DFT results

At the r2SCAN+rVV10 level, tetragonal TiTaN (P4/nmm) shows a volume of 13 Å³/atom.
According to DFT-r2SCAN, cubic TiIrBe<sub>4</sub> (F-43m) has a volume of 10 Å³/atom.
According to DFT-PBEsol, tetragonal Ta<sub>3</sub>Ru<sub>5</sub>B<sub>2</sub> (P4/mbm) has a volume of 13 Å³/atom.
At the DFT-HSE06 level, Mg2ZnS3 (Cmc21) shows a volume of 22 Å³/atom.
According to DFT-r2SCAN, monoclinic Ca<sub>7</sub>AlRu<sub>16</sub>O<sub>48</sub> (Cm) has a volume of 12 Å³/atom.
According to r2SCAN+rVV10, chalcostibite copper antimony disulphide (Pnma) has a volume of 21 Å³/atom. Measurements on CuSbS2 (Pnma) find a volume of 20.70 Å³/atom (diffraction).
At the DFT-HSE06 level, orthorhombic CsNaTiO<sub>3</sub> (Cmcm) shows a volume of 16 Å³/atom.
According to r2SCAN+rVV10, trigonal antimony tritelluride (P-3m1) (no spin) has a volume of 33 Å³/atom. Experiment gives Sb2Te3 (R-3m) a volume of 31.24 Å³/atom (diffraction).
According to r2SCAN+rVV10, tetragonal neodymium(III) arsenate (I4<sub>1</sub>/amd) has a volume of 14 Å³/atom.
At the r2SCAN+rVV10 level, orthorhombic K<sub>3</sub>TaTe<sub>4</sub> (Pnma) shows a volume of 39 Å³/atom.
At the DFT-PBEsol level, orthorhombic LaSnBi (Cmcm) shows a volume of 30 Å³/atom.
According to DFT-r2SCAN, monoclinic AgHgVO<sub>4</sub> (C2) has a volume of 14 Å³/atom. In experiments on it, the volume is 14.04 Å³/atom (293 K, diffraction).
According to r2SCAN+rVV10, AgMgInSe3 (Cm) has a volume of 27 Å³/atom.
According to r2SCAN+U, triclinic Ca<sub>3</sub>HgCo<sub>16</sub>O<sub>32</sub> (P1) has a volume of 12 Å³/atom.
At the r2SCAN+U level, trigonal YCrTeO<sub>6</sub> (P-31c) shows a volume of 12 Å³/atom.
According to r2SCAN+rVV10, cubic Sc<sub>4</sub>Ge<sub>3</sub> (I-43d) has a volume of 20 Å³/atom.
According to r2SCAN+rVV10, langasite-type La<sub>3</sub>Ga<sub>5</sub>ZrO<sub>14</sub> has a volume of 13 Å³/atom.
At the DFT-r2SCAN level, orthorhombic WRuP (Pnma) shows a volume of 13 Å³/atom.
At the DFT-r2SCAN level, Sc2Mg3Tl3 (P4/mmm) shows a volume of 23 Å³/atom.
At the DFT-r2SCAN level, tetragonal Fe<sub>2</sub>Pt (I4<sub>1</sub>/amd) shows a volume of 13 Å³/atom.
According to r2SCAN+rVV10, tetragonal BeCdGe<sub>2</sub>As<sub>4</sub> (I-4) has a volume of 22 Å³/atom.
At the r2SCAN+rVV10 level, orthorhombic CsLa<sub>2</sub>CuSe<sub>4</sub> (Cmcm) shows a volume of 30 Å³/atom. In the lab, it shows a volume of 29.83 Å³/atom (diffraction).
At the DFT-r2SCAN level, tetragonal FeCoAl<sub>2</sub> (P4/mmm) shows a volume of 12 Å³/atom.
At the DFT-r2SCAN level, cuspidine-type Nd<sub>4</sub>Ga<sub>2</sub>O<sub>9</sub> shows a volume of 16 Å³/atom.